We ran PBEsol on the point defect W_Sc in thortveitite-type scandium pyrogermanate (space group No. 12) (1 out of 8) (remark: doubtful: two programs disagree under PBEsol) and found that its max. atomic spin moment ms is 1.441 μB.

When the neutral point defect Ta_Si in rhombohedral TaSiC2 (space group No. 160) (supercell size: 28 atoms) is calculated with r2SCAN, the average outward movement of the atoms coordinating the defect site is 0.143 Å and the maximum change in position of a host atom is 0.182 Å.

When triclinic Hg3ZnBa8O12 (space group No. 1) is calculated with r2SCAN, the me* is 0.62 m0.

We ran HSE06 on La3Y5O12 (space group Pm) and found that its volume is 13.9 Å^3/atom.

When a (100) film of BaMgAu2Zn (about 9 Å thick, with Cd for the outermost Au) is calculated with WC, the calculated band-gap energy is 0.00 eV.

We ran HSE06 on Te substituting for Br (site 2 of 2) in KTl2Br3 (space group C2/m) (1 in 15) and found that its lattice parameter a is 8.186 Å, its length of lattice vector b is 14.37 Å, its c-axis length is 4.776 Å, its avg. dopant–NN distance (6 neighbors) is 3.369 Å and its ΔV_atom/V_atom is -0.071 %.

We ran r2SCAN+SOC on rhombohedral Rh3Ta (space group No. 166) and found that its volume is 14.4 Å^3/atom. In the lab, Rh3Ta (Pm-3m) shows a volume of 14.38 Å³/atom (diffraction).

We ran HSE06 on BaScB2O6 (space group R-3) and found that its electronic density of states near the Fermi level (within about 0.4 eV) is 0.334 states/eV per atom.

When blue gold (In2Au) is calculated with MS0 (remark: doubtful), the electronic density of states near the Fermi level (within about 0.4 eV) is 0.299 states/eV per atom.

We ran r2SCAN on the (110) facet of tetragonal yttrium chromate(V) (space group No. 141) (7.5 Å slab) and found that its surface formation energy is 0.80 J/m2.

When a nanosheet of monoclinic ZrS2Br2 (space group No. 12) (3L) is calculated with r2SCAN+D3(BJ)-ATM, the electron affinity χ is 4.58 eV.

We ran MS0 on a neutral Ge vacancy (site 2 of 2) in La8PtGe5 (space group I-4) (28-atom cell, from the pure elements) (remark: doubtful: it includes the strain energy of another functional's geometry) and found that its formation energy is 2.25 eV.

When the tetragonal SnZrO4 (100) surface (space group No. 119) (9.9 Å slab) is calculated with LDA (remark: doubtful: it includes the strain energy of another functional's geometry), the surface formation energy is 1.34 J/m2.

We ran PET-OMat-S (machine-learned potential) on the tetragonal GaPdRuZr (100) surface (space group No. 119) (8.4 Å slab) and found that its surface formation energy is 1.64 J/m2.

When substitutional vanadium on the Mn site (site 2 of 4) in cubic Mn13Si3 (space group No. 221) (1 out of 26) is calculated with r2SCAN (remark: doubtful), the substitution energy E_sub is -0.55 eV.

We ran optB88-vdW on cubic InZr6Sb (space group No. 200) and found that its electronic density of states near the Fermi level (within about 0.4 eV) is 1.274 states/eV per atom.

We ran r2SCAN+rVV10 on Au substituting for Pd in PdAg5 (space group Cmmm) (1 in 6) (remark: doubtful) and found that its electronic density of states near the Fermi level (within about 0.4 eV) is 0.262 states/eV per atom.

We ran LDA on Ti3VC2Sb2 (space group P3m1) and found that its electronic density of states near the Fermi level (within about 0.2 eV) is 0.523 states/eV per atom.

We ran MACE-MPA-0 (machine-learned potential) on the neutral point defect V_Ni (site 1 of 3) in monoclinic Ni3RhGe4 (space group No. 6) (relative to the pure elements, supercell of 32 atoms) and found that its formation energy is 1.20 eV.

When the neutral point defect Ir_Ga (next to 6 Ga and 8 Ir) in orthorhombic Ga5Ir6Hf (space group No. 71) (relative to the pure elements, supercell of 24 atoms) is calculated with HSE06 (remark: doubtful: it includes the strain energy of another functional's geometry), the formation energy is 1.50 eV.

When the tetragonal In2Se5 (100) surface (space group No. 87) (7.3 Å slab) is calculated with HSE06, the electron affinity χ is 3.82 eV.

When the point defect Ga_Si in monoclinic In2Ag2SiS6 (space group No. 9) (1 out of 4) is calculated with MACE-MPA-0 (machine-learned potential), the substitution energy E_sub is 0.81 eV.

When the orthorhombic Zn2Cd3S3Se2 (100) surface (space group No. 44) (6.0 Å slab) is calculated with PBEsol, the electron affinity χ is 4.04 eV.

When the neutral point defect He_i in monoclinic Rh2MnTeO8 (space group No. 10) (relative to the pure elements, supercell of 24 atoms) is calculated with optB88-vdW (remark: doubtful: it includes the strain energy of another functional's geometry), the formation energy is 1.65 eV.